[r2SCAN] Ga2VO4 [Imma]: K0 = 198 GPa
[r2SCAN] Sc₃RhO₆ (scandium rhodium oxide) [Ia3̄]: K0 = 191 GPa
[r2SCAN+rVV10] MgTi₄N₅ (magnesium titanium nitride) [C2/m]: K0 = 271 GPa
[r2SCAN] Sc₄GeTe₃ [P6₃/mmc]: K0 = 70 GPa
[r2SCAN+rVV10] tetragonal thallium indium ditelluride: K0 = 27 GPa [observed: bulk modulus 19.4 GPa (tetragonal TlSe-type (B37), powder, high-pressure synchrotron XRD)]
[r2SCAN+D4] ZrNbTe₄ (zirconium niobium telluride) [C2/m]: K0 = 27 GPa
[r2SCAN+rVV10] TiGeTe6 [C2/m]: K0 = 25 GPa
[r2SCAN+U] NaNdFeWO₆ [P2₁]: K0 = 133 GPa